Computed values

ZnMn₂TiO₆ (No. 146)
functional: DFT (r2SCAN)
elastic tensor component C44: 46.89 GPa
largest single-site spin moment (m_max): 4.146 μB
ν_VRH: 0.333
polycrystalline longitudinal sound velocity: 7.207 km s⁻¹
transverse sound velocity vt of the polycrystalline aggregate: 3.604 km s⁻¹
Debye temperature from elastic constants: 555.7 K

TaRu (No. 123), -1% biaxial strain in the (100) plane
functional: DFT (r2SCAN)
atomic volume: 15.6 Å³ per atom
measured: unstrained TaRu (P4/mmm): volume 15.37 Å³/atom (diffraction)

Mn₃Pt (No. 115), -0.8% uniaxial strain along [100]
functional: DFT (PBEsol)
electronic density of states near the Fermi level (within about 0.4 eV): 1.082 states/eV per atom
largest single-site spin moment (m_max): 2.582 μB
energy relative to the unstrained structure: 0.421 meV per atom
uniaxial stress (tension positive): -1.327 GPa
measured: unstrained Mn3Pt (phase not stated): ordered moment 3 μB (for Mn, 77 K, atomically ordered)

PtSi (C2/m)
functional: DFT (r2SCAN)
calculated bandgap: 0.00 eV
measured: PtSi (B31, Pnma): band gap 0 eV (a metal, no gap)